Calculations on cesium potassium palladium carbide (CsKPdC2) in C2/m, #12 with r²SCAN yield a net magnetic moment μ of 0.00 Bohr magnetons per atom.
Calculations on KCr3S3 in Fmmm with r2SCAN, for the best-conducting or the mean polarisation yield a lowest plasmon excitation energy (polarization-averaged or polarized along the best-conducting direction) of 1.50 eV.
With r²SCAN, we obtain for the Fe-Ni compound Fe2Ni in I4/mmm, #139 a net magnetic moment μ of 2.19 Bohr magnetons per atom.
With r²SCAN, we obtain for As7Ga8P in F-43m, #216 a mass density of 5.15 g cm⁻³, an energy above the convex hull of competing phases of 3 meV atom⁻¹ and an E_coh per atom of 3.35 eV atom⁻¹.
Calculations on silver magnesium aluminum sulfide (AgMg2AlS4) in I-42m, #121 with r²SCAN yield an ion-clamped dielectric constant (r²SCAN) of 4.44.
With r2SCAN's bands fitted to HSE06's (with spin-orbit coupling), we obtain for AuCuSiTe3 in P2_1, #4 (temperature: 600, bands: hse06, carriers: electrons, doping: 19) a band gap used in the calculation (HSE06 with spin-orbit coupling) of 0.65 eV.
Calculations on copper palladium oxide (CuPdO2) in I4_122, #98 (temperature: 300) with Boltzmann equation in r2SCAN+U (remark: without scattering by spins) yield a κl,avg at T = 300 K from r²SCAN+U of 61.6 W/m-K, a smallest principal value of the lattice thermal conductivity tensor at 300 K from the Boltzmann transport equation with r²SCAN+U of 59.44 W/m-K and a lattice thermal conductivity anisotropy κ_max/κ_min at 300 K (r2SCAN+U, BTE) of 1.05.
Calculations on hafnium vanadium fluoride (HfVF6) in Fm-3m, #225 with r²SCAN yield a cell volume per atom of 16.7 A^3/atom. Experiment gives HfVF6 (Fm-3m) a volume of 16.25 Å³/atom (diffraction).
Calculations on scandium zirconium nitride (Sc2ZrN3) in P-3m1, #164 (spin-orbit: if heavy) with phonons alone in r2SCAN, at 300 K yield a phonon contribution to the electrical resistivity at 300 K of 18.08 μΩ-cm and a r2SCAN electron mean free path at 300 K, including any spin-orbit correction of 9.7 nm.
Calculations on Cu22OTe16 in Cm, #8 with r²SCAN yield a cell volume per atom of 20.4 A^3/atom.
Calculations on MgZr2N3 in Cmmm with r²SCAN yield a reflectance difference between polarizations at 555 nm of 14 points.
Calculations on BaO6RbTaTi in P6_3/mmc, #194 with a symmetry test for piezoelectricity yield a highest piezoelectric coupling k² for thickness-longitudinal vibration of 0.0 %, a highest longitudinal piezoelectric charge constant of 0.0 pC/N, a magnitude of d33 along [001] of 0.0 pC/N, a piezoelectric coefficient e33 along the direction of its maximum of 0.00 C/m2, a maximum effective transverse piezoelectric coefficient e31,f of 0.00 C/m2 and a g33,max of 0.0 mV m/N.
Calculations on the (02-21) surface of BaSr3In6Ga2Ge15 in R3 with r²SCAN (remark: may be polar) yield a surface energy of 0.72 J/m2.
With HSE06, we obtain for Ca2GaIn2O8Sc in P2_1/m, #11 a calculated direct band gap of 4.57 eV and an energy above the convex hull of competing phases of 26 meV atom⁻¹.
With r2SCAN+rVV10, we obtain for CuHPSr in P4/nmm, #129 a cell volume per atom of 16.5 A^3/atom.
With r2SCAN, for the best-conducting or the mean polarisation, we obtain for tantalum selenide (Ta5Se2) in I4/mmm, #139 (remark: above a zero of ε1 at 1.11 eV that is too damped to count) a lowest plasmon excitation energy (polarization-averaged or polarized along the best-conducting direction) of 22.21 eV.
Calculations on CrGaO6Te in P4_2nm, #102 with r2SCAN+U yield a cell volume per atom of 10.4 A^3/atom.
With r²SCAN, we obtain for the (100) face of magnesium gallium nitride (Mg3GaN) in Pm-3m, #221 a surface energy of 0.86 J/m2.
With r2SCAN, Reuss's bound at 300 K, we obtain for Cu13Cd2Sn3 in I-4m2 a r2SCAN-calculated K_Reuss at 300 K of 110.7 GPa.
With r2SCAN+U, we obtain for lead vanadium oxide (PbV2O5) in Pmmn, #59 a B0 of 61 GPa.
With r2SCAN+U, we obtain for ZnCrRhO4 in P4122 a cell volume per atom of 10.7 A^3/atom.
Calculations on CuN2P in R-3m, #166 with DD-r2SCANH with spin-orbit coupling yield an Eg^dir − Eg (DD-r2SCANH) of 0.35 eV.
Calculations on ZnIn2SnO6 in R3 with r²SCAN yield a B0 of 166 GPa.
Calculations on the (101) face of technetium silicide (Tc5Si3) in I4/mcm, #140 with PBEsol yield a surface energy of 2.29 J/m2.